Computed values

CuAu<sub>3</sub>O<sub>6</sub> (P1) by HSE06 hybrid DFT => computed E<sub>g</sub> (direct) 2.11 eV
Sc<sub>5</sub>N<sub>4</sub>H (I4/m) by r2SCAN meta-GGA => density ρ 4.07 g/cm3, energy relative to the most stable decomposition products 35 meV atom⁻¹, cohesive energy of the solid 5.99 eV atom⁻¹, electronic density of states at the Fermi level N(E<sub>F</sub>) 0.25 per eV per atom
Ni<sub>11</sub>V<sub>2</sub>O<sub>16</sub> (Cm) by r²SCAN+U => atomic volume 9.8 Å^3/atom
MgPdSn (F-43m), (110) surface by r2SCAN meta-GGA => surface formation energy 0.98 J/m^2
Pb<sub>7</sub>Bi<sub>4</sub>Te<sub>11</sub>Se<sub>2</sub> (C2/m) by r²SCAN+rVV10 => magnetization M 0.00 μ_B/atom
orthorhombic SrCuO<sub>2</sub> by HSE06 hybrid DFT (remark: with a line 79% as strong at 533 cm⁻¹) => position of the strongest Raman peak (HSE06) 560 cm-1
Sc<sub>2</sub>Si<sub>2</sub>O<sub>7</sub> (scandium disilicate) (P2<sub>1</sub>/c) by fully quasi-harmonic phonons in HSE06 (with r²SCAN's k-mesh correction) => HSE06 fully quasi-harmonic mean linear CTE at 300 K 3.7 ×10⁻⁶ K⁻¹; vs observed: Sc2Si2O7 (C2/m): linear thermal expansion coefficient = 5.4 10⁻⁶/K (polycrystal, 295 to 1523 K, dilatometry up to 1250 °C)
SOF<sub>2</sub> (thionyl fluoride) (P2<sub>1</sub>/c), (011) surface by r²SCAN+rVV10 (remark: perhaps lowered by a distortion) => surface formation energy 0.18 J/m^2